Simulation summary

crystal	symmetry	lab value	method	heat of formation [eV atom⁻¹]
RhTiSbO<sub>6</sub>	P312, #149	-	r2SCAN	-2.0
SrNi<sub>5</sub>P<sub>2</sub>	C2/m, #12	-	r2SCAN	-0.5
YAl<sub>3</sub>Ge<sub>3</sub>	P6<sub>3</sub>mc, #186	-	r2SCAN	-0.4
Cs<sub>2</sub>Re<sub>2</sub>S<sub>5</sub>	R-3c, #167	-	r2SCAN+rVV10	-0.9
Ho<sub>2</sub>Pt<sub>5</sub>Si<sub>2</sub>	P4/mmm, #123	-	r2SCAN	-1.2
Li<sub>5</sub>TaO<sub>5</sub>	C2/m, #12	-	r2SCAN	-2.5
VMn<sub>2</sub>B<sub>4</sub>	Immm, #71	-	r2SCAN	-0.6
perovskite calcium manganese oxide	Pnma, #62	formation enthalpy = -1238 kJ/mol (powder)	r2SCAN	-2.6
ordered InSb<sub>0.5</sub>P<sub>0.5</sub>	I-42d, #122	-	HSE06	-0.3
Ca3Al2O6	I4/mmm	Ca3Al2O6 (Pa-3): formation enthalpy = -3559 kJ/mol (298 K)	HSE06	-3.1
MgGeSi	Cmcm, #63	-	r2SCAN	0.2
CaMgO<sub>2</sub> (calcium magnesium dioxide)	Pmmn, #59	-	r2SCAN	-3.0
Rb<sub>2</sub>BaBr<sub>4</sub>	I-42d, #122	-	r2SCAN+rVV10	-2.2
NaSi<sub>2</sub>N<sub>3</sub>	Cmc2<sub>1</sub>, #36	-	r2SCAN	-1.2
Ca<sub>2</sub>AlNbO<sub>6</sub>	P2<sub>1</sub>/c, #14	-	r2SCAN	-3.3
Ca<sub>2</sub>PdGa<sub>3</sub>	Cm, #8	-	r2SCAN	-0.7